Computed values

[PBE+D3(BJ)] hexagonal InVP2Br2 (No. 187), on the lattice of InVP2I2: mean distance to the closest neighbouring atom = 2.615 angstrom, average distance from the Br site to its 3 nearest neighbors = 2.941 angstrom
[DFT-LDA] trigonal WHfSTe3 (No. 164) (remark: doubtful: it includes the strain energy of another functional's geometry): formation energy = -0.56 eV/atom
[DFT (PBEsol)] rutile SnO2 (P42/mnm), at 4 GPa: density = 6.954 g/cm³, mean distance to the closest neighbouring atom = 2.050 angstrom, average distance from the Sn site to its 4 nearest neighbors = 2.057 angstrom; vs measured: SnO2 (tetragonal, P42/mnm) at ambient pressure: density = 6950 kg/m³ (293 K)
[PBEsol+D3(BJ)] Ga4TeSe2S (P3m1), P3m1 order with 12% unlike pairs: relative energy taking the P3m1 atomic ordering with 25% unlike-species pairs as zero = -0.033 meV/atom
[DFT (PBE)] Ta2MoN3 (P-6): formation energy = -0.81 eV/atom
[PBE+D4] Ga3AlPAs3 (R3m), +2% biaxial strain in the (0001) plane, other dimensions held: harmonic average of the effective mass of holes over crystal directions = 0.120 m₀
[PET-MAD-S 1.6 (machine-learned potential)] tetragonal GeBi2Se2Te2 (No. 119): cell volume per atom = 30.1 Å³/atom
[PBE+U] rhombohedral V3NO7 (No. 160): cell volume per atom = 12.8 Å³/atom
[PET-MAD-S 1.6+D3(BJ) (machine-learned potential)] monoclinic zinc metasilicate (No. 12) (remark: without LO-TO splitting): top zone-centre optical mode = 937 cm^-1
[r2SCAN meta-GGA] NbRh3 (Pm-3m), on the lattice of HfRh3: electronic DOS in a window of about ±0.2 eV centered on the Fermi energy = 0.547 states/eV per atom, mean Fermi speed = 5.337 10⁵ m/s
[PBE0] tetragonal ordered In0.5Al0.5Sb (No. 115), -1% uniaxial strain along [100]: calculated bandgap energy = 1.91 eV
[GW (G₀W₀@PBE)] beta-quartz silica: calculated smallest valence-to-conduction band gap at the same k-point = 8.853 eV; vs measured: SiO2 (P42/mnm): optical gap = 8.75 eV (single crystal, 290 K, optical absorption threshold)
[rev-vdW-DF2] hexagonal Ni2SbTe2 (No. 194): formation energy = -0.28 eV/atom
[DFT (PBEsol)] hexagonal BaLa2Zr (No. 187): density = 6.316 g/cm³, mean distance to the closest neighbouring atom = 3.389 angstrom, a = 3.586 angstrom, cell parameter along the c axis = 11.96 angstrom, average distance from the La site to its 12 nearest neighbors = 3.614 angstrom
[PET-OMat-S+D3(BJ) (machine-learned potential)] hexagonal ordered W0.5Mo0.5S2 (No. 187), +0.75% biaxial strain in the (0001) plane (remark: without LO-TO splitting): top zone-centre optical mode = 458 cm^-1
[DFT (PBE)] Mn4Se3Te (Pmm2), -3.6% uniaxial strain along [100], other dimensions held: net magnetization = 0.00 μB per atom